Compound	Symmetry	Case	Functional	Remark	Result	expt.
ordered W0.5Mo1.5N	Imm2	(010) slab, t_film = 4.2 Å	PET-MAD-S 1.6 (machine-learned potential)	-	surface energy 2.21 J/m2	-
Li3InCo2O6	C2/m	-	revPBE	-	mean electron mass 1.85 m_e	-
SiC	P-6m2	-	SevenNet-l3i5 (machine-learned potential)	-	highest zone-centre vibration of the computed cell 903.4 cm⁻¹	-
CaFeOS	P6_3mc	-	PBEsol	not the ground state	density of states within about 0.4 eV of the Fermi level 0.606 states/eV per atom; spin polarisation near the Fermi level -75.86 %; largest spin moment on one atom 2.895 μB	-
Sc3C2F	P-3m1	(11-20) slab, t_film = 6.6 Å	PBEsol	-	mean distance to the nearest neighbour 2.115 Å; distance between the film's outermost nuclei 4.735 Å; shortest distance between two atoms 2.057 Å	-
Ag2MnSiO4	P-3m1	Pb_Ag center, doped with 12.5% lead, biaxially strained by +3% in the ordered crystal's own (0001) plane	PBEsol	-	density of states within about 0.4 eV of the Fermi level 0.232 states/eV per atom; spin polarisation near the Fermi level -63.13 %; net spin moment of the cell 10.75 μB; largest spin moment on one atom 2.567 μB	-
Na4SeSO8	F222	neutral V_O center (4-fold site), 28-atom host supercell	r2SCAN	-	mean outward shift of the defect site's first shell of neighbours -0.246 Å; largest shift of a host atom 0.280 Å	-
titanium orthosilicate	Imm2	-	HSE06	-	calculated smallest direct gap 5.729 eV	-
ordered ZnTe0.5Se0.5	P-4m2	Cl_Te center, sublattice concentration 1/8	PBE	-	lattice constant a 4.214 Å; lattice constant c 5.984 Å; mean distance from the doped site to its 4 nearest neighbours 2.691 Å; change in volume per atom 0.417 %	-
MnP-type chromium monophosphide	-	(100) slab, t_film = 5.3 Å	PBE	doubtful	density of states within about 0.2 eV of the Fermi level 1.107 states/eV per atom	-
NiCoB2	P2_1/m	(001) slab, t_film = 16.0 Å	r2SCAN+rVV10	-	work function 4.67 eV	-
CuAlNCl	P3m1	(11-20) slab, t_film = 9.7 Å	PBE	-	calculated smallest direct gap 1.530 eV	-
ordered Cd0.25Hg0.25Zn0.5Se0.25S0.75	Pm	-	Stillinger-Weber (force field)	-	volume 23.0 Å³/atom	-
Ir3In	Pm-3m	Zn substituting for In, 1 in 8	MACE-MPA-0 (machine-learned potential)	-	substitution energy -0.18 eV	-
Hf4WC5	R-3m	neutral V_Hf center (site 2 of 2), 30-atom host supercell	PBEsol	-	mean outward shift of the defect site's first shell of neighbours 0.101 Å; largest shift of a host atom 0.105 Å	-
rock-salt ZnO	Fm-3m	(001) surface, 14.9 Å film	PET-OMAD-S (machine-learned potential)	-	surface energy 0.68 J/m2	-
anti-CdCl2-type caesium oxide	-	(11-20) slab, t_film = 8.3 Å	HSE06@PBE	-	calculated smallest direct gap 2.106 eV	bulk Cs2O (R-3m): smallest direct gap = 2.2 eV (powder, 4.2 K, optical absorption)
SnSiO4	P-421m	(100) surface, 4.5 Å film	PBE	-	electron affinity 5.40 eV	-
CrVS4	P-6m2	neutral Cr_V center, 24-atom host supercell	LDA	doubtful	net spin moment of the cell 0.012 μB	-
ordered In0.5Ga0.5As	Pmn2_1	(100) slab, t_film = 4.2 Å	HSEsol	-	calculated smallest direct gap 2.212 eV	In0.5Ga0.5As (alloy, F-43m): band gap = 0.72 eV (polycrystal, 300 K, direct, n = 5e16 to 2.5e18 cm-3, photoconductivity)
PdTiMoSe6	Cm	2D form, number of layers: 2	LDA	doubtful	work function 5.51 eV	-
ZrTi2N3	P-3m1	(10-10) slab, t_film = 5.3 Å	PBEsol	-	work function 4.11 eV	-
MnSbS2Br	C2/m	(010) slab, t_film = 3.8 Å	PBEsol	-	net moment 1.00 μB/atom	-
Cs4AgAu3O4	Fmm2	-	r2SCAN+rVV10	-	transverse speed of sound in a polycrystal 1.257 km/s; elastic Debye temperature 141.6 K	-
RuNiGe2	P2_1	(100) slab, t_film = 9.5 Å	PBE	-	density of states within about 0.2 eV of the Fermi level 0.561 states/eV per atom	-
Zr3TaAl2C2	P3m1	N_C center (next to 6 Zr), sublattice concentration 1/8	PBEsol	-	density of states within about 0.4 eV of the Fermi level 0.360 states/eV per atom	-
CuAuSn	I4/mmm	-	LDA	-	density of states within about 0.2 eV of the Fermi level 0.313 states/eV per atom	-
ordered In0.5Ga0.5P0.5As0.5	P3m1	neutral V_In center, 36-atom host supercell	PBEsol	-	mean outward shift of the defect site's first shell of neighbours -0.446 Å; largest shift of a host atom 0.550 Å	-
In3P2As	P3m1	-	LDA	-	volume 25.6 Å³/atom	-
niobium(V) oxide	Pmmn	(010) slab, t_film = 6.4 Å	PBEsol	-	ionization energy 5.80 eV	Nb2O5 (phase not stated): ionisation energy = 7.79 eV
zincblende zinc(II) selenide	F-43m	-	PBEsol	-	calculated band gap 1.23 eV	band gap = 2.6 eV (0 K)
Al2Cu	C2/m	-	PBEsol	-	volume 14.4 Å³/atom	Al2Cu (I4/mcm): volume = 14.96 Å³/atom (diffraction)